According to LDA, C15 HoPt2 has a volume of 18 Å³ per atom. In experiments on HoPt2 (Fd-3m), the volume is 18.23 Å³/atom (diffraction).
At the PBE0 level, tetragonal CsAuCl3 perovskite (space group I4/mmm) shows a volume of 33 Å³ per atom. As measured, it has a volume of 30.49 Å³/atom (diffraction).
At the PBEsol level, cubic europous fluoride shows a volume of 16 Å³ per atom. Measurements on it find a volume of 16.23 Å³/atom (diffraction).
According to optB88-vdW, spinel zinc cobaltite has a volume of 10 Å³ per atom.
According to MACE-MPA-0 (a learned potential that was trained on PBE), at its own relaxed structure and not DFT's, Heusler Ni2TiIn has a volume of 14 Å³ per atom.
At the r2SCAN0 level, RbBiGeS4 (space group P2_1/c) shows a volume of 28 Å³ per atom. In experiments on RbBiGeS4 (P21/c), the volume is 27.41 Å³/atom (153 K, diffraction).
At the MS2 level, spinel magnesium chromite shows a volume of 10 Å³ per atom. When it is measured, the volume is 10.33 Å³/atom (diffraction).
At the r2SCANh level, Ba6Al4(B6O13)(B6O14)(BO3)2 (space group P-1) shows a volume of 12 Å³ per atom. Experiment gives it a volume of 12.44 Å³/atom (290 K, diffraction).
At the revTPSS level, A15 Ti3Ir shows a volume of 15 Å³ per atom. In experiments on it, the volume is 15.64 Å³/atom (diffraction).
According to PBE+D3, Cs2Hg3I8 (space group Cm) has a volume of 45 Å³ per atom. As measured, it has a volume of 45.23 Å³/atom (294 K, diffraction).
According to revPBE+D3, layered perovskite distrontium titanate has a volume of 14 Å³ per atom. In the lab, Sr2TiO4 (I4/mmm) shows a volume of 13.58 Å³/atom (diffraction).
According to AM05, β-sodium disulphide has a volume of 22 Å³ per atom. In the lab, Na2S2 (R-3m) shows a volume of 26.23 Å³/atom (diffraction).